First-principles data

crystal, symmetry, theory, V/N [Å3/atom], lab value
ZrBr (zirconium(I) bromide), P-6m2, r2SCAN+rVV10, 24.5, ZrBr (R-3m): volume 24.86 Å³/atom (diffraction)
trigonal lithium metaniobate, -, DFT (PBE), 10.9, volume 10.55 Å³/atom (diffraction)
Ca2N (calcium subnitride), P6_3/mmc, r2SCAN+rVV10, 24.0, "Ca2N (R-3m): volume 24.02 Å³/atom (298 K, diffraction)"
AgBiTe2 (silver bismuth ditelluride), R-3m, r2SCAN+rVV10, 29.0, AgBiTe2 (P-3m1): volume 29.89 Å³/atom (diffraction)